How well do first-principles methods describe Li2MnSiO4 (Pmn21)?

Volume: experiment: 10.52 Å³/atom (295 K, diffraction) | calculated: PBE+U 10.88 Å³/atom; r2SCAN meta-GGA 10.43 Å³/atom; DFT (PBE) 10.77 Å³/atom; r²SCAN+U 10.47 Å³/atom; HSE06 hybrid DFT 10.49 Å³/atom
Néel temperature: experiment: 12 K (from the magnetic susceptibility, on a powder) | calculated: r²SCAN+U 7.4 K